Calculated properties

With PBE, we obtain for SiSn in Pmma a Debye temperature from elastic wave velocities of 300.2 K. With PBE, we obtain for MgCdZn2O4 in Pm a heat of formation of -1.62 eV per atom. Calculations on LuAg in Pm-3m with PBE+D3(BJ) yield a density of electronic states g(E) within roughly 0.2 eV on either side of the Fermi level of 0.541 states/eV per atom and an average band velocity magnitude at E_F of 6.289 10⁵ m/s. Calculations on rock-salt SrTe in Fm-3m (+0.8% isotropic strain within the (001) plane) with MACE-MPA-0 (machine-learned potential) yield a volume of 38.4 Å^3/atom. With HSE06@PBE, we obtain for HgZn3Se4 in P3m1 a calculated minimum vertical band gap of 0.978 eV. With r2SCAN+SOC, we obtain for SrTiO3 in P4mm (remark: doubtful) a directionally averaged hole effective mass (harmonic mean) of 1.157 mₑ. Calculations on Ga4TeSe3 in P3m1 with PET-OMAD-S+D3(BJ) (machine-learned potential) yield an elastic modulus C44 of 14.79 GPa. With PBE, we obtain for TaNbC in P3m1 (P3m1-ordered, unlike-pair fraction 30%) a density of electronic states g(E) within roughly 0.4 eV on either side of the Fermi level of 0.382 states/eV per atom and a total energy with respect to the P3m1 configuration with 40% unlike-atom pairs of 0.796 meV atom⁻¹. With LDA, we obtain for ZnCl2 in R-3m an arithmetic mean of the Voigt and Reuss shear moduli of 14.06 GPa, a Young's modulus (Voigt–Reuss–Hill average) of 36.25 GPa, an elastic modulus C11 of 89.35 GPa, an elastic modulus C12 of 33.48 GPa and an elastic modulus C13 of 10.04 GPa. With PBE+D3(BJ), we obtain for Zn6S2Se3Te in Cm (uniaxial strain ε = -2.4% along [010]) a calculated bandgap of 1.04 eV. Calculations on Ru7Rh in Amm2 ([001], [100] shear strain component = +2.4%) with GFN1-xTB (tight binding) yield an energy difference ΔE with respect to the unstrained lattice of 3.360 meV atom⁻¹ and a tangential stress of 3.195 GPa. With PBE+D3(BJ), we obtain for InSe in R3m (+1.5% biaxial strain in the (0001) plane) (remark: without LO-TO splitting) an ω_max(Γ) of 218 1/cm. As measured, unstrained InSe (gamma (layered), R3m) has a highest zone-centre phonon of 227 cm⁻¹ (Raman). With PBE+D3(BJ), we obtain for Sn2SSe3 in P3m1 a density of electronic states g(E) within roughly 0.2 eV on either side of the Fermi level of 0.400 states/eV per atom. Calculations on FeNiB2 in Pmn21 (-1% isotropic strain within the (001) plane) with LDA yield a volume of 7.4 Å^3/atom. Calculations on TaNbN in P4/nmm (+2% isotropic strain within the (110) plane) with LAK yield a density of electronic states g(E) within roughly 0.2 eV on either side of the Fermi level of 0.561 states/eV per atom. With PET-OMAD-S (machine-learned potential), we obtain for Na2HgCl3 in P-3m1 (remark: without LO-TO splitting) an ω_max(Γ) of 210 1/cm. With PBEsol, we obtain for zeta-Ta4C3 in R-3m a heat of formation of -0.66 eV per atom. Calculations on Ta3W2C5 in I4/mmm with PBE yield a lattice parameter a of 3.137 Å, a c-axis lattice parameter of 22.24 Å, a mass per unit volume of 14.73 g/cm³, an average nearest-neighbor distance of 2.208 Å, a minimum distance from Ta to its nearest neighbors of 2.195 Å and a distance from Ta to its farthest first-shell neighbor of 2.262 Å. Calculations on Ge2SbInTe5 in P3m1 with HSE06@PBE yield a calculated bandgap of 0.36 eV. Calculations on ScAlP2 in P3m1 (at 4 GPa) with LDA yield a volume of 21.3 Å^3/atom. With PET-MAD-S 1.6 (machine-learned potential), we obtain for CsSnBrCl2 in P4/mmm an elastic modulus C44 of 5.19 GPa. Calculations on Cs4MnNi3F12 in R-3m with PBEsol yield a volume of 15.9 Å^3/atom. Calculations on NbWMo2S8 in P3m1 (uniaxial strain ε = -0.75% along [1-100]) with PBE+D3(BJ) yield a lattice parameter a of 3.170 Å, a c-axis lattice parameter of 24.03 Å, a mass per unit volume of 5.729 g/cm³, an average nearest-neighbor distance of 2.411 Å, a minimum distance from Nb to its nearest neighbors of 2.436 Å and a distance from Nb to its farthest first-shell neighbor of 2.442 Å. Calculations on ZrO2 in Pca21 (-1% biaxial strain in the (100) plane) with mBJ yield an effective mass of electrons of 1.32 mₑ.